As1 B1 Ga1 N1 in R3m, no. 160
functional: PET-OMat-S (machine-learned potential)
frequency of the lowest Γ-point optical mode (negative values denote imaginary frequencies): 125.0 cm-1

Y3CrB7 in Cmcm
functional: PBE
ΔEf: -0.60 eV/atom

tantalum tungsten carbide (TaWC2) in R-3m, no. 166
functional: vdW-DF-C09
density of states N(E) averaged over approximately EF ± 0.2 eV: 0.370 states/eV per atom
average band velocity magnitude at EF: 7.517 10⁵ m/s

HgZnTe2 in P-4m2
functional: PET-MAD-S 1.6 (machine-learned potential)
V/N: 31.8 A^3/atom

Cr1 Ge2 Mo1 Te6, two-dimensional structure, uniaxial strain εyy = +0.5%, y in-plane and ⊥ shortest lattice vector
functional: HSE06
magnetization M: 0.60 μB/atom

Heusler ScPd2In in Fm-3m, no. 225
functional: PBE
θD^el: 269.8 K

platinum palladium silicide (PtPdSi2) in Pmn21, no. 31, uniaxial strain ε = -3% along [010]
functional: r2SCAN
longest Si bond length in the first coordination shell: 2.801 Å
mean strain normal to the load axis: 0.938 %

TbRh4Co intermetallic in Cmcm, no. 63
functional: PBE
remark: 4f levels left out
theoretical band gap on the k-point mesh, which may exceed the true gap (0 if below 0.1 eV): 0.00 eV

stannite CuZn2InSe4
functional: PBE
a-axis length: 5.797 Å
length of lattice vector c: 11.62 Å
mass per unit volume: 5.316 g/cm^3
mean nearest-neighbour distance: 2.474 Å

C2 Hf3 N6 Nb5 in Amm2, no. 38, (001) biaxial strain, ε = -1%
functional: LAK
density of states N(E) averaged over approximately EF ± 0.4 eV: 0.304 states/eV per atom

Hf2 O8 Si1 Sn1 in I-4m2, no. 119, -4.5% biaxial strain in (110), no Poisson relaxation
functional: r2SCAN
remark: doubtful
hole conductivity effective mass (directional harmonic mean): 1.486 m0

Ga1 In1 S1 Se1, two-dimensional structure, biaxial strain ε∥ = +3%
functional: PBE+D3(BJ)
frequency of the lowest Γ-point optical mode (negative values denote imaginary frequencies): 49.24 cm-1

Pt2Ga3 in P-3m1
functional: PBE
ΔEf: -0.59 eV/atom

strontium indium chromium oxide (SrInCrO4) in I4mm, no. 107
functional: rSCAN
remark: not the ground state
magnetization M: 0.43 μB/atom

La2ZnTiO6 (lanthanum zinc titanate) in Fm-3m, no. 225
functional: HSE06
theoretical band gap: 3.94 eV
observed: La2ZnTiO6 (P21/c): band gap = 3.9 eV (powder, diffuse reflectance)

cesium potassium calcium arsenide (CsKCa2As2) in Pmmm, no. 47
functional: PET-MAD-S 1.6 (machine-learned potential)
ΔEf: -0.77 eV/atom

NaCl-type argentous fluoride
functional: PBE+rVV10L
V/N: 15.3 A^3/atom
observed: volume = 14.89 Å³/atom (diffraction)

wurtzite aluminium arsenide
functional: PBEsol
remark: without LO-TO splitting
highest Γ-point phonon frequency: 357 cm-1
observed: AlAs (zinc blende, F-43m): highest zone-centre phonon = 363 cm⁻¹ (Raman)

BiScO3 (bismuth scandium oxide) in P3m1, no. 156
functional: MACE-MPA-0 (machine-learned potential)
remark: doubtful: the cell is unstable against strain in DFT
elastic constant C11: 178.9 GPa
elastic constant C12: 155.9 GPa
elastic constant C13: 81.30 GPa
elastic constant C33: 105.2 GPa
elastic constant C44: 59.50 GPa

CdCl2 (cadmium dichloride) in R-3m, no. 166, uniaxial strain ε = -1% along [11-20]
functional: PBE+D3(BJ)
static k value: 7.0

FeCo2Pd intermetallic in P4mm, no. 99, (110) biaxial strain, ε = +3.6%
functional: EAM (force field)
E_strain: 15.01 meV atom⁻¹
mean in-plane normal stress in the tension-positive convention: 4.723 GPa

C5 Si3 Ti2 in P3m1, no. 156, uniaxial strain ε = -1% along [0001]
functional: PBEsol
mean strain normal to the load axis: 0.252 %

MoWP2Cl2 in P-6m2
functional: PBE+D3(BJ)
ΔEf: -0.14 eV/atom

H2 Hf1 O6 W1 in R-3, no. 148
functional: PBE
hole conductivity effective mass (directional harmonic mean): 0.813 m0